Computed values

Within TM, Ca on the Mg site (site 2 of 2) in orthorhombic MgSe (Pmmn, orthorhombic) (1 in 24) is found to have a computed widest band gap in the vicinity of the Fermi level of 2.790 eV and a computed energy separation between the highest filled and lowest empty states of 2.790 eV. Measurements on undoped MgSe (zincblende, F-43m) find a band gap of 4.0 eV. Within GW (G0W0@r2SCAN), tetragonal ZnO (I4cm, tetragonal) is found to have a computed widest band gap in the vicinity of the Fermi level of 2.618 eV and a computed energy separation between the highest filled and lowest empty states of 2.618 eV. Measurements on ZnO (phase not stated) find a band gap of 3.37 eV (bulk literature value). Cs substituting for Rb in vacancy-ordered double perovskite Rb2PtCl6 (Fm-3m) (1 in 8) was studied in evGW0@r2SCAN, where its computed widest band gap in the vicinity of the Fermi level equals 4.848 eV and its computed energy separation between the highest filled and lowest empty states equals 4.848 eV. In substituting for Al (site 2 of 2) in Ga2AlAs3 (R3) (1 in 4) was studied in PBE0-1/3, where its computed widest band gap in the vicinity of the Fermi level equals 2.617 eV and its computed energy separation between the highest filled and lowest empty states equals 2.617 eV. monoclinic SnGe5Te6 (Pm, monoclinic) was studied in LDA, where its computed widest band gap in the vicinity of the Fermi level equals 0.506 eV and its computed energy separation between the highest filled and lowest empty states equals 0.506 eV. A neutral missing Pb atom in orthorhombic Rb2PbTe2 (Ibam, orthorhombic) (30-atom cell) was studied in DD-PBE0, where its computed widest band gap in the vicinity of the Fermi level equals 1.441 eV, its computed energy separation between the highest filled and lowest empty states equals 0.817 eV, its total magnetization of the cell equals 2 Bohr magnetons and its highest spin moment of any atom equals 0.161 Bohr magnetons. Within v2-sregTM, Zr on the Ga site in chalcopyrite AgGaS2 (25% Zr) is found to have a computed widest band gap in the vicinity of the Fermi level of 1.465 eV and a computed energy separation between the highest filled and lowest empty states of 0.000 eV. Experimentally, undoped AgGaS2 (chalcopyrite, I-42d) has a band gap of 2.76 eV. Within r2SCAN+rVV10, monoclinic ordered GaP0.375As0.625 (P2, monoclinic) is found to have a computed widest band gap in the vicinity of the Fermi level of 1.430 eV and a computed energy separation between the highest filled and lowest empty states of 1.430 eV. Within HSE06, a neutral native Au interstitial in orthorhombic LaAuOS (Cmme, orthorhombic) (32-atom cell) is found to have a computed widest band gap in the vicinity of the Fermi level of 1.122 eV and a computed energy separation between the highest filled and lowest empty states of 0.000 eV. Cd substituting for In (site 1 of 5) in In5Al2NP6 (Cm) (20% Cd) was studied in HSE06, where its computed widest band gap in the vicinity of the Fermi level equals 1.386 eV and its computed energy separation between the highest filled and lowest empty states equals 0.000 eV. Within r2SCANh, a neutral missing Si atom in monoclinic ordered Mg0.5Zn1.5SiO4 (C2, monoclinic) (28-atom cell) (remark: doubtful) is found to have a computed widest band gap in the vicinity of the Fermi level of 2.268 eV. Within DD-RSH-CAM, scheelite-type LuVO4 is found to have a computed widest band gap in the vicinity of the Fermi level of 5.744 eV and a computed energy separation between the highest filled and lowest empty states of 5.744 eV. Experiment gives LuVO4 (I41/amd) a band gap of 3.8 eV (single crystal). Within r²SCAN, a neutral missing Ag atom in rhombohedral Rb5AgSb2 (R-3m, rhombohedral) (32-atom cell) is found to have a computed widest band gap in the vicinity of the Fermi level of 0.614 eV and a computed energy separation between the highest filled and lowest empty states of 0.270 eV. Within PBEsol, Ge on the O site in ilmenite CdSnO3 (1 in 24) is found to have a computed widest band gap in the vicinity of the Fermi level of 1.264 eV and a computed energy separation between the highest filled and lowest empty states of 0.052 eV. Measurements on undoped CdSnO3 (ilmenite, R-3) find a band gap of 3.07 eV. Within PBE0, Pt substituting for Zn in zinc-blende ZnS (F-43m) (1 in 16) (remark: doubtful: the run may have ended in a false, metastable or unconverged electronic or spin state) is found to have a computed widest band gap in the vicinity of the Fermi level of 1.582 eV and a computed energy separation between the highest filled and lowest empty states of 0.000 eV. When undoped ZnS (cubic, F-43m) is measured, the band gap is 3.68 eV (298 K). Within rSCAN, orthorhombic Hf2Pt2InSb (Fdd2, orthorhombic) is found to have a computed widest band gap in the vicinity of the Fermi level of 1.000 eV and a computed energy separation between the highest filled and lowest empty states of 1.000 eV. I on the Se site (site 2 of 4) in monoclinic KAsSe2 (Cc, monoclinic) (1 in 16) was studied in PBEsol, where its computed widest band gap in the vicinity of the Fermi level equals 0.413 eV and its computed energy separation between the highest filled and lowest empty states equals 0.264 eV. Within DD-RSH-CAM, rhombohedral CsICl6 (R-3m, rhombohedral) is found to have a computed widest band gap in the vicinity of the Fermi level of 3.893 eV and a computed energy separation between the highest filled and lowest empty states of 3.893 eV. Within HSE06, tetragonal ordered Ba0.5Sr0.5MgBi2 (I4mm, tetragonal) (remark: doubtful: the k-points may have missed a band edge, or a crossing of bands) is found to have a computed widest band gap in the vicinity of the Fermi level of 0.222 eV and a computed energy separation between the highest filled and lowest empty states of 0.222 eV. A neutral missing Ga atom (site 1 of 3) in tetragonal Ga2AlN3 (P-4m2, tetragonal) (48-atom cell) was studied in r²SCAN (remark: doubtful: the cell, or its vacuum, may be too small for this result), where its computed widest band gap in the vicinity of the Fermi level equals 1.059 eV and its computed energy separation between the highest filled and lowest empty states equals 0.531 eV. When Ga2AlN3 (alloy, P63mc) is measured, the band gap is 4.09 eV (film, photoluminescence peak). Cd on the Ag site in orthorhombic AgGaSSe (I212121, orthorhombic) (1 in 10) was studied in HSE06, where its computed widest band gap in the vicinity of the Fermi level equals 1.602 eV and its computed energy separation between the highest filled and lowest empty states equals 0.000 eV. When AgGaSSe (alloy, I-42d) is measured, the band gap is 2.33 eV (nanostructure, UV-vis absorption edge extrapolation). Within HSE06, Hg substituting for Ga in GaAl2Sb3 (Cc) (1 in 6) is found to have a computed widest band gap in the vicinity of the Fermi level of 1.333 eV and a computed energy separation between the highest filled and lowest empty states of 0.000 eV. orthorhombic RuGa2 (Fddd, orthorhombic) was studied in r²SCAN, where its computed widest band gap in the vicinity of the Fermi level equals 0.267 eV and its computed energy separation between the highest filled and lowest empty states equals 0.267 eV. Experiment gives it a band gap of 0.36 eV (polycrystal, 95% dense, Arrhenius fit of resistivity above 500 K). Within DD-PBE0, Rb on the K site in orthorhombic KCaClBr2 (Cmcm, orthorhombic) (1 in 6) is found to have a computed widest band gap in the vicinity of the Fermi level of 7.487 eV and a computed energy separation between the highest filled and lowest empty states of 7.487 eV. Within DD-r2SCANH, a neutral Pb vacancy (site 1 of 2) in Pb3SnS4 (Pmn21) (32-atom cell) is found to have a computed widest band gap in the vicinity of the Fermi level of 0.924 eV and a computed energy separation between the highest filled and lowest empty states of 0.924 eV. Ti on the Sr site in scheelite-type SrMoO4 (I41/a, tetragonal) (1 in 8) was studied in HSE06, where its computed widest band gap in the vicinity of the Fermi level equals 3.367 eV, its computed energy separation between the highest filled and lowest empty states equals 1.634 eV, its total magnetization of the cell equals 2 Bohr magnetons and its highest spin moment of any atom equals 1.511 Bohr magnetons. rhombohedral MgCd3Zn2O6 (R3, rhombohedral) was studied in HSE06, where its computed widest band gap in the vicinity of the Fermi level equals 1.813 eV and its computed energy separation between the highest filled and lowest empty states equals 1.813 eV. Si on the O site (site 1 of 2) in Rh2O3(II)-type Fe2O3 (Pbcn, orthorhombic) (1 in 24) was studied in HSE06, where its computed widest band gap in the vicinity of the Fermi level equals 0.438 eV, its computed energy separation between the highest filled and lowest empty states equals 0.438 eV, its total magnetization of the cell equals 70 Bohr magnetons and its highest spin moment of any atom equals 4.095 Bohr magnetons. Experiment gives Fe2O3 (hematite, R-3c) a band gap of 2.1 eV (n-type). Within HISS, Sb on the Bi site in trigonal Cs3Bi2Cl9 (P321, trigonal) (1 in 4) is found to have a computed widest band gap in the vicinity of the Fermi level of 4.164 eV and a computed energy separation between the highest filled and lowest empty states of 4.164 eV. As measured, undoped Cs3Bi2Cl9 (Pnma) has an optical gap of 3.28 eV (spectroscopic ellipsometry). A neutral missing S atom (site 2 of 4) in monoclinic CaB2S4 (Cc, monoclinic) (42-atom cell) was studied in DSH, where its computed widest band gap in the vicinity of the Fermi level equals 4.069 eV and its computed energy separation between the highest filled and lowest empty states equals 4.069 eV. Within RS-DDH, rhombohedral KScSe2 (R-3m, rhombohedral) is found to have a computed widest band gap in the vicinity of the Fermi level of 2.666 eV and a computed energy separation between the highest filled and lowest empty states of 2.666 eV. wolframite-type FeVO4 (P2/c, monoclinic) was studied in HSE06 (remark: not the ground state), where its computed widest band gap in the vicinity of the Fermi level equals 2.451 eV, its computed energy separation between the highest filled and lowest empty states equals 2.451 eV and its highest spin moment of any atom equals 4.094 Bohr magnetons. Experiment gives FeVO4 (P-1) an ordered moment of 4.51 μB (for Fe, the largest of three sites, along the ellipse's major axis, at 2 K, by neutron diffraction). Experiment gives FeVO4 (phase I, P-1) a band gap of 2.1 eV.